compound & symmetry & system & method & remark & magnetic moment per atom [μ_B/atom] & measured \\
\hline
InCoGaF6 & C2 & - & HISS & - & 0.33 & - \\
MnCo2Sn & Fm-3m & +1% biaxial strain in the (111) plane & r2SCAN & - & 1.31 & unstrained MnCo2Sn (Fm-3m): saturation moment per atom 1.225 μB (polycrystal, 4.2 K, magnetisation at 70 kOe) \\
manganese disulfide (MnS2) & Fmm2 & - & LDA (VWN) & - & 0.42 & - \\
V3ReS6Se2 & Imm2 & - & HSE06+D3(BJ) & - & 0.17 & - \\
Ni6CuCo & P4/mmm & - & r2SCAN & - & 0.73 & - \\
Fe7Ge & Fm-3m & - & HSE06 & - & 2.52 & - \\
Co2NiCu4 & P1 & - & r2SCAN & - & 0.58 & - \\
PrAgAl3 & I4mm & - & TM & doubtful: the cell isn't fully relaxed & 0.47 & - \\
RhCo3Ag2 & Amm2 & - & r2SCAN & - & 1.12 & - \\
TiFePtNi & P4mm & on the lattice of MnFePtNi & WC & - & 0.68 & - \\
Rb3RuH6 & Fm-3m & at 3 GPa & HSE06 & - & 0.10 & - \\
LiIrF6 & R-3m & - & PBEsol+SOC & - & 0.11 & - \\